Simulation summary

formula & space group & system & lab value & method & remark & result \\
\hline
NiAg2Cu4 & R3m & at 15 GPa & - & OFR2 & - & electronic density of states near the Fermi level (within about 0.2 eV) 0.418 states/eV per atom; maximum spin magnetic moment on a single atom 0.002 Bohr magnetons \\
FeNi6Ge & P4/mmm & - & - & SCAN & doubtful: it includes the strain energy of another functional's geometry & E_form -0.2 eV per atom \\
GeBi2S2Te2 & Pmm2 & - & - & optB88-vdW & - & E_form -0.2 eV per atom \\
Ta₇V & Pmmm, No. 47 & - & - & r²SCAN & - & a 3.269 Å; b-axis lattice constant 4.647 Å; c 9.244 Å; crystal density 15.58 g/cm3; mean nearest-neighbour distance 2.791 Å; shortest V–neighbor distance in the first coordination shell 2.733 Å \\
F & R-3m, No. 166 & under an applied pressure of 6 GPa & - & vdW-DF2 & - & volume 11 A^3/atom \\
Co3GeSi & Cmcm & no spin & - & WC & - & electronic density of states near the Fermi level (within about 0.4 eV) 0.902 states/eV per atom \\
Y₂Re₂CSi₂ & C2/m, No. 12 & under an applied pressure of 6 GPa & - & r²SCAN & - & volume 16 A^3/atom \\
WSn₃S₂Se₆ & P3m1, No. 156 & - & - & revTPSS & doubtful: it includes the strain energy of another functional's geometry & E_form -0.3 eV per atom \\
CuGaSnSe₄ & I-4, No. 82 & - & - & r²SCAN & - & electron effective mass m* 0.13 m_e \\
Rb₄KI₅ & Immm, No. 71 & - & - & PET-OMat-S+D3(BJ) (machine-learned potential) & - & Voigt–Reuss–Hill shear modulus 5.29 GPa; Young's modulus (Voigt–Reuss–Hill average) 13.77 GPa; isotropic Poisson ratio (VRH) 0.301; polycrystalline longitudinal sound velocity 2.298 km/s; transverse acoustic velocity v_T in polycrystalline form 1.225 km/s; Debye temperature from elastic constants 112.2 K \\
Si₅GeC₄ & Imm2, No. 44 & +2% [100] uniaxial strain & - & LDA+SOC & - & electronic density of states near the Fermi level (within about 0.2 eV) 0.074 states/eV per atom \\
cubic perovskite SrFeO₃ & - & (001)-plane biaxial strain: +2% & SrFeO3 (Pm-3m): ordered moment = 2.96 μB (for Fe, at 2 K, by neutron diffraction, on a single crystal) & HLE17 & - & electronic density of states near the Fermi level (within about 0.2 eV) 0.234 states/eV per atom; spin polarisation in the vicinity of the Fermi level -2.60 %; maximum spin magnetic moment on a single atom 3.458 Bohr magnetons \\
Ba2NiPtS6 & P3m1 & - & - & PET-OMAD-S (machine-learned potential) & - & wavenumber of the lowest-lying optical phonon at the Brillouin zone centre (negative if imaginary) 28.98 cm⁻¹ \\
Li2BaSnSTeSe2 & Cm & - & - & r²SCAN & - & volume 28 A^3/atom \\
Al₂Te₃ & I4₁md, No. 109 & - & - & PET-OMAD-S (machine-learned potential) & - & volume 35 A^3/atom \\
Ni4Pd3 & I4/mmm & on the lattice of Ni4Ag3 & - & GGA-PBEsol & - & mean nearest-neighbour distance 2.538 Å; mean bond length between the Pd site and its 12 nearest neighbours 2.712 Å \\
Ba4Mg8SnBiAs6 & I-42m & - & - & PET-OMat-S (machine-learned potential) & - & bulk modulus B_0 39 GPa \\
Mg₂YAsO₆ & R3, No. 146 & R3-ordered, unlike-pair fraction 46% & - & HSE & - & a 5.252 Å; c 13.07 Å; crystal density 4.923 g/cm3; mean nearest-neighbour distance 1.914 Å \\
La₂FeCoO₆ & R-3, No. 148 & - & - & PBEsol+SOC & - & magnetic moment 0.5 μ_B/atom \\
TaMnNi₂ & P4/mmm, No. 123 & - & - & MS1 & doubtful: it includes the strain energy of another functional's geometry & E_form -0.2 eV per atom \\
RuCoNiAl₃ & P-3m1, No. 164 & P-3m1-ordered, unlike-pair fraction 0% & - & r²SCAN & - & crystal density 6.851 g/cm3; mean nearest-neighbour distance 2.452 Å; a 4.092 Å; c 10.01 Å \\
Sc₃FeGa₃Ge₂ & P-62m, No. 189 & (10-10)-plane biaxial strain: +1% & - & r²SCAN & - & electronic density of states near the Fermi level (within about 0.2 eV) 0.244 states/eV per atom; E_strain 2.186 meV/atom; avg. in-plane stress (+ = tension) 2.080 GPa \\
Rb₂CsNbO₄ & I-42m, No. 121 & - & - & GGA-PBEsol & - & volume 24 A^3/atom \\
Ti₂TaIr & Ama2, No. 40 & - & - & HSE & doubtful: it includes the strain energy of another functional's geometry & E_form -0.6 eV per atom \\